DFT (r2SCAN) gives Ba2 O4 Ti1 in No. 12 (temperature: 300) a largest eigenvalue of κ_lat (r2SCAN, phonon BTE, T = 300 K) of 1.59 W/(m K), an isotopically pure average lattice thermal conductivity at 300 K (r2SCAN, BTE) of 1.37 W/(m K), a 4ph scattering rate Γ_4ph normalised by the total rate for heat-carrying modes at 300 K (BTE with r2SCAN force constants) of 24 %, a Λ50 at 300 K (phonon BTE, r2SCAN) of 4.4 nm, a r2SCAN phonon thermal conductivity in the a direction at 300 K from Boltzmann transport theory of 1.23 W/(m K) and a κph(300 K) parallel to b from the Peierls–Boltzmann equation at the r²SCAN level of 1.28 W/(m K).
r²SCAN+U predicts that Cu3Co2W2O11 in P-1 has a maximum magnetic moment on an individual atom of 2.52 Bohr magnetons and a magnetisation μ0M of 0.00 T.
DFT (r2SCAN) predicts that CaFe2ZrO6 in C2/c has a net spin moment of 0.00 Bohr magnetons per atom.
r²SCAN+rVV10 gives Rb1 Sc2 Se5 Y1 in No. 11 a volumetric mass density of 4.47 g/cm3 and an atomisation energy per atom of 5.01 eV per atom.
r²SCAN+rVV10 gives Cd(OH)2·4H2O in C2 a ΔHf of -1.07 eV per atom.
hybrid DFT (HSE06) predicts that F6 Hf1 Pb1 in No. 166 has a calculated smallest direct gap of 7.23 eV, a volumetric mass density of 7.01 g/cm3 and a decomposition energy ΔEd (compound minus competing phases) of 80 meV per atom.
the learned potential PET-MAD, at its own relaxed structure and not DFT's predicts that K2 S5 Zr2 in No. 12 has a MLIP-relaxed volume of 27.14 Å3/atom, a ML-potential energy of formation for structures optimised with the same potential of -1.764 eV per atom and a machine-learned force field energy above the hull of competing phases at MLFF-optimised geometries of 6 meV per atom.
DFT (r2SCAN) gives O6 W1 Y2 in No. 12 a volumetric mass density of 5.36 g/cm3 and an atomisation energy per atom of 6.89 eV per atom. Experimentally, O6 W1 Y2 (P21/m) has a density of 6.63 g/cm³.
DFT (r2SCAN) predicts that Cs1 F6 Nb1 in No. 148 has an atomic volume of 18.1 Å3/atom. Experimentally, it has a volume of 18.22 Å³/atom (diffraction).
r²SCAN+U predicts that Fe3 O4 in No. 74 has an atomic volume of 10.9 Å3/atom. As measured, Fe3 O4 (Fd-3m) has a volume of 10.50 Å³/atom (diffraction).
r²SCAN+U predicts that Cl6 Co1 Tc1 in No. 15 has a maximum magnetic moment on an individual atom of 2.65 Bohr magnetons, a magnetisation μ0M of 0.00 T and an energy advantage of parallel spin alignment over the best alternative arrangement of -17 meV per magnetic atom.
DFT (r2SCAN) gives Co3 Ge2 Na3 O10 in No. 8 (nonmagnetic calculation) a shear elastic modulus of 58 GPa and an E of 150 GPa.